Calculated properties

Crystal  Space group  Case  lab value  Functional  Volume per atom [Å³ per atom]
hcp niobium metal  -  -  Nb (Im-3m): volume 17.98 Å³/atom (diffraction)  MS-B86bl  18.4
Nb2NiPt  Pmm2, no. 25  1 + 1 superlattice  -  r²SCAN  15.3
PtMn2Ni2  P4/n, no. 85  2 + 2 superlattice  -  PET-OMat-S (machine-learned potential)  11.7
Ti2ZnN  R-3m, no. 166  -  -  r²SCAN  13.0